- PdNi3TiZr2As4 (space group #6): r2SCAN Zr 4d partial density of states at the Fermi level per eV per Zr atom 0.25, Ti 3d partial density of states at the Fermi level per eV per Ti atom 0.43, Ni 3d partial density of states at the Fermi level per eV per Ni atom 0.19, Pd 4d partial density of states at the Fermi level per eV per Pd atom 0.076, As 4s partial density of states at the Fermi level per eV per As atom 0.005, As 4p partial density of states at the Fermi level per eV per As atom 0.069
- Ni2Ca5Sr2 (space group #64): r2SCAN cell volume per atom 35.3 A^3/atom
- C5H11Cl2N3 (space group #4): r2SCAN+rVV10 average volume of carbon atoms by Bader partitioning 9.0 Å^3, average volume of hydrogen atoms by Bader partitioning 4.5 Å^3, average volume of nitrogen atoms by Bader partitioning 13.3 Å^3, average volume of chlorine atoms by Bader partitioning 35.1 Å^3
- ZnCdK2As2 (space group #72): HSE06 calculated minimum vertical gap between the valence and conduction bands 1.10 eV, calculated SOC-corrected band gap 1.02 eV
- FeLa4Sb2S10 (space group #57): r2SCAN E_above_hull 0.0 meV/atom, energy of cohesion 4.88 eV atom⁻¹, mass density 5.04 g/cm³, heat of formation with spin-orbit effects included -1.641 eV atom⁻¹
- CrSb2 (space group C2/c): HSE06 calculated energy gap 0.00 eV [experiment: CrSb2 (marcasite, Pnnm): band gap 0.07 eV]
- Ag2ZnS4C4N4 (space group #15): r2SCAN shear modulus μ 6.5 GPa, Young modulus 16.7 GPa, Poisson ratio 0.28, mass density 2.81 g/cm³, B 10.1 GPa, universal anisotropy factor A_U 1.7
- CoSr2O3Cl (space group #11): r2SCAN+U elastic stiffness C44 41.9 GPa, elastic stiffness C55 42.5 GPa, elastic stiffness C66 75.2 GPa, elastic stiffness C15 -4.4 GPa, elastic stiffness C25 0.7 GPa, elastic stiffness C35 0.1 GPa
- TlNpO3(TeO3) (space group P1): r2SCAN shifted to the HSE06 gap+SOC n_∞ 2.05, ε_∞ 4.20, refractive index at a wavelength of 589 nm 2.16, optical anisotropy Δn in the long-wavelength limit 0.252, optical anisotropy Δn (589 nm) 0.336, E_onset (direct absorption, α = 1/μm) 2.46 eV
- AlCs3Sb2 (space group #72): r2SCAN+rVV10 m*_DOS (electrons) 0.24 m_0, N_c at room temperature 2.9e+18 cm⁻³, E_CB2 − E_CB1 0.58 eV, valence-band hole effective mass 0.87 m_0, hole density-of-states effective mass 1.5 m_0, hole effective density of states (Nv) at room temperature 4.7e+19 cm⁻³
- HfCoBr6 (space group #163): r2SCAN+U+rVV10 shifted to the HSE06 gap n_∞ 2.05, ε_∞ 4.19, refractive index at a wavelength of 589 nm 2.12, optical anisotropy Δn in the long-wavelength limit 0.048, optical anisotropy Δn (589 nm) 0.058, V_d 19
- Zr2Ta3Ga4 (space group P21/c): r2SCAN Zr 4d electron count per atom (filled states) 3.0, Zr 4d-band center vs. E_F (occupied states) -1.68 eV, Ta 5d electron count per atom (filled states) 4.0, Ta 5d-band center vs. E_F (occupied states) -1.85 eV, Ga 4s electron count per atom (filled states) 1.1, Ga 4s-band center vs. E_F (occupied states) -6.87 eV